Computed values

According to MACE-MPA-0 (machine-learned potential), MgTaO3 in Pm-3m has a shear modulus (Hill average) of 49.92 GPa, a Young's modulus (Hill average) of 138.6 GPa, an elastic constant C11 of 408.3 GPa, an elastic constant C12 of 105.6 GPa, an elastic constant C44 of 18.34 GPa and a Poisson's ratio (Hill average) of 0.388.
According to SCAN, ordered Mg₀.₅Zn₀.₅Te in P-4m2, #115 ((110)-plane biaxial strain: +0.8%) has a hole mass (harmonic mean over directions) of 0.310 m_e.
At the PET-OMAD-S (machine-learned potential) level, SnGe in Fmmm shows a volume of 22.8 Å³/atom.
According to HSE06@PBE, rock-salt potassium iodide has a calculated smallest direct gap of 4.830 eV. Measurements on KI (Fm-3m) find a band gap of 6.1 eV.
According to PBEsol, PdRu₃Ge₄ in Pm, #6 has an energy of formation of -0.33 eV/atom.
At the PET-OMat-S (machine-learned potential) level, Pb₃SnC₂ in P-3m1, #164 (remark: doubtful: it relaxed to a cell whose proportions differ from the given one's by over 8%) shows a bulk modulus of 35 GPa.
According to r2SCAN, HfWO₅ in I4mm, #107 has a mean electron mass of 0.48 m_e.
At the PBEsol level, gold (Au) in Im-3m, #229 shows a density of states within about 0.2 eV of the Fermi level of 0.284 states/eV per atom, an elastic constant C11 of 162.3 GPa, an elastic constant C12 of 172.9 GPa and an elastic constant C44 of 71.34 GPa.
According to PBE, beta-trigermanium tetranitride in P6₃/m, #176 has an energy of formation of -0.06 eV/atom. In experiments on Ge3N4 (phase not stated), the formation enthalpy is -61.9 kJ/mol (298 K).
According to PBE, Nb₂FeC₂ in P4/mbm, #127 has a largest spin moment on one atom of 1.930 μB.
At the PBEsol level, ordered In₀.₂₅Ga₀.₂₅Al₀.₅Sb in P3m1, #156 ((0001)-plane biaxial strain: -1%) (remark: doubtful: the gap is so narrow that the bands may be crossed or inverted) shows a calculated band gap of 0.03 eV.
According to PBEsol, BaSrSn2S6 in Imm2 has a lowest optical phonon at the zone centre (negative if imaginary) of -86.13 cm⁻¹.
At the rev-vdW-DF2 level, Pb₂ZnO₃ in P4mm, #99 shows a mean electron mass of 0.60 m_e.
According to PET-OMAD-S (machine-learned potential), delafossite CuRhO₂ (uniaxially strained by +1.6% along [1-100], zero transverse strain) has an energy relative to the unstrained cell of 1.912 meV/atom and a uniaxial stress, positive in tension of 3.274 GPa.
At the PBEsol level, CuPt₇ in Fm-3m, #225 (+1% [110] uniaxial strain) shows a density of states within about 0.2 eV of the Fermi level of 1.207 states/eV per atom, an energy relative to the unstrained cell of 1.023 meV/atom and a uniaxial stress, positive in tension of 2.212 GPa.
At the PET-OMAD-S (machine-learned potential) level, HfGeSiN4 in Cm (remark: without LO-TO splitting) shows a top optical phonon of 932 cm-1.